Simulation summary

| Crystal | Symmetry | System | Theory | Remark | Highest zone-center phonon [cm-1] | experimental value |
|---|---|---|---|---|---|---|
| CdPt₅ | P4/mmm, #123 | - | HSE12 | without LO-TO splitting | 189 | - |
| LiO₂Rb | P6₃/mmc, #194 | - | SevenNet-0 (machine-learned potential) | without LO-TO splitting | 798 | - |
| Mo₃Sn | P4/mmm, #123 | - | AM05 | without LO-TO splitting | 257 | - |
| Al₂SSe₂ | I4₁md, #109 | - | DFT-r2SCAN | without LO-TO splitting | 504 | - |
| CdSe₃TeZn₃ | P3m1, #156 | - | DFT-PBEsol | without LO-TO splitting | 222 | - |
| N₂Zr₃ | R3̄m, #166 | at a pressure of 4.5 GPa | DFT-HSE06 | without LO-TO splitting | 519 | - |
| K2Tl3InBr6 | C2 | +1.5% biaxial strain in the (001) plane, other dimensions held | DFT-PBEsol | without LO-TO splitting | 114 | - |
| AgIr₃Ru₂ | P4/mmm, #123 | - | MACE-MPA-0 (machine-learned potential) | without LO-TO splitting | 195 | - |
| Zn2CdHgS3Se | Amm2 | +0.75% biaxial strain in the (100) plane | PET-OMat-S (machine-learned potential) | without LO-TO splitting | 279 | - |
| AgMoPt₂ | P4/mmm, #123 | - | DFT-HSE06 | without LO-TO splitting | 237 | - |
| AlGa₂Mn₃ | Cmmm, #65 | +1.5% [010]/[001] shear strain | DFT-PBEsol | without LO-TO splitting | 337 | - |
| K2NiF4-type dicalcium silicate | I4/mmm, #139 | (100) biaxial strain, ε = +2% | DFT-r2SCAN | without LO-TO splitting | 783 | - |
| VW₃ | Cmmm, #65 | - | HISS | without LO-TO splitting | 282 | - |
| SiSe₂ (silicon diselenide) | P3̄m1, #164 | lattice fixed to that of SiS₂ | vdW-DF-cx | without LO-TO splitting | 499 | unstrained SiSe2 (bulk chain structure of edge-sharing tetrahedra, Ibam): highest zone-centre phonon = 515 cm⁻¹ (Raman) |
| BiOsPd | F4̄3m, #216 | - | DFT-PBEsol | without LO-TO splitting | 180 | - |
| Br₄CsGeRb | I4mm, #107 | (110) biaxial strain, ε = -1% | DFT-r2SCAN | without LO-TO splitting | 135 | - |